- C19H15BINO2 in P-1: r²SCAN+rVV10 mean Bader charge (C) -0.01 e, mean Bader charge (H) 0.14 e, mean Bader charge (B) 2.30 e, mean Bader charge (O) -1.47 e, mean Bader charge (N) -1.33 e, mean Bader charge (I) 0.10 e
- Na2MgS2 in Ibam: r²SCAN volume 22 Å³/atom
- Ca4SiP4 in P-43n: r²SCAN electrons per atom (filled shells, Si 3p) 2.6, electrons per atom (filled shells, P 3p) 4.6, band centre from the valence band top (filled shells, P 3p) -1.61 eV
- BaIrAl2 in R3m: r²SCAN electrons per atom (filled shells, Ba 5p) 6.0, band centre from the Fermi level (filled shells, Ba 5p) -13.97 eV, electrons per atom (filled shells, Ir 5d) 8.4, band centre from the Fermi level (filled shells, Ir 5d) -2.65 eV, electrons per atom (filled shells, Al 3p) 2.4, band centre from the Fermi level (filled shells, Al 3p) -3.15 eV
- Zr6BAs2 in P-62m: r²SCAN quadrupole coupling size (As) 4.40 MHz, highest NQR line (As) 2.20 MHz
- CuSeO3 in P21/c: r²SCAN+U nearest neighbours (Se–O) 1.68 Å, nearest neighbours (Cu–O) 1.94 Å
- AuTeSe in P2/c: r²SCAN+rVV10 plasma frequency 1.57 eV, rms Fermi velocity 3.45 ×10⁵ m/s, resistivity times mean free path 78.7 ×10⁻¹⁶ Ω m², lowest plasma frequency 1.34 eV, highest plasma frequency 1.89 eV, resistivity times mean free path along best axis 58.4 ×10⁻¹⁶ Ω m²
- Ni3Pd3Pt2 in Immm: r²SCAN formation energy 0.0 eV/atom
- NpO2(SeO3) in P21/m: r²SCAN+rVV10 volume 15 Å³/atom [measured: volume = 15.07 Å³/atom (296 K, diffraction)]
- Ca2TiRh4As3 in P-4m2: r²SCAN unscreened plasma energy of free electrons 2.68 eV, least unscreened plasma energy over polarisations 2.08 eV, lowest plasmon 15.77 eV, sunlight absorbed by an opaque piece 50 %, daylight through a 10 nm film 28 %, width of hyperbolic range 0.00 eV
- HoZn3 in Pnma: r²SCAN elastic constant (C11) 114 GPa, elastic constant (C12) 61.4 GPa, elastic constant (C13) 65.9 GPa, elastic constant (C22) 155 GPa, elastic constant (C23) 46.4 GPa, elastic constant (C33) 140 GPa
- Y4AgIn in P4/mmm: r²SCAN states at the Fermi level per eV per atom of its element (Y 4d) 0.74, states at the Fermi level per eV per atom of its element (Ag 4d) 0.058, states at the Fermi level per eV per atom of its element (In 5s) 0.030, states at the Fermi level per eV per atom of its element (In 5p) 0.33
- Zr4C2BiS in P-6m2: r²SCAN states at Fermi level with spin-orbit coupling 0.31 per eV per atom
- Sc3Pd4Al4 in Immm: r²SCAN formation energy -0.8 eV/atom
- K5NaO2Se in P4/mmm: r²SCAN+rVV10 electron density of states mass 0.51 m_e, effective density of conduction states at 300 K 9.1e+18 per cm³, distance to the next conduction band 2.41 eV, hole mass 4.6 m_e, hole density of states mass 12 m_e, effective density of valence states at 300 K 9.8e+20 per cm³
- CaRuPd2Ga4 in R-3m: r²SCAN mean interband ε2 from 800 to 2500 nm 24
- Ca3Ni4Sn2 in C2/m: r²SCAN mean Bader charge (Ca) 1.35 e, mean Bader charge (Ni) -0.74 e, mean Bader charge (Sn) -0.54 e
- Sc5HfAl4 in P4/mmm: r²SCAN volume 20 Å³/atom
- La2Ru2Si2B in C2/m: r²SCAN formation energy -0.8 eV/atom
- InF2 in C2/m: r²SCAN distance to the next valence band 2.69 eV
- Sr2RhIr3Ga4 in P-4m2: r²SCAN states at the Fermi level per eV per atom of its element (Sr 4d) 0.20, states at the Fermi level per eV per atom of its element (Rh 4d) 0.31, states at the Fermi level per eV per atom of its element (Ir 5d) 0.38, states at the Fermi level per eV per atom of its element (Ga 4s) 0.051, states at the Fermi level per eV per atom of its element (Ga 4p) 0.30
- MoNiPt in Imm2: r²SCAN elastic constant (C11) 475 GPa, elastic constant (C12) 216 GPa, elastic constant (C13) 135 GPa, elastic constant (C22) 366 GPa, elastic constant (C23) 239 GPa, elastic constant (C33) 471 GPa
- Nb5Si3 in I4/mcm: r²SCAN plasma frequency 2.99 eV, rms Fermi velocity 3.39 ×10⁵ m/s, resistivity times mean free path 20.3 ×10⁻¹⁶ Ω m², lowest plasma frequency 2.83 eV, highest plasma frequency 3.07 eV, resistivity times mean free path along best axis 19.0 ×10⁻¹⁶ Ω m²
- Zr6MoIn5 in P2/m: r²SCAN electrons per atom (filled shells, Zr 4d) 3.1, band centre from the Fermi level (filled shells, Zr 4d) -1.61 eV, electrons per atom (filled shells, Mo 4d) 5.3, band centre from the Fermi level (filled shells, Mo 4d) -1.50 eV, electrons per atom (filled shells, In 5s) 1.1, band centre from the Fermi level (filled shells, In 5s) -6.11 eV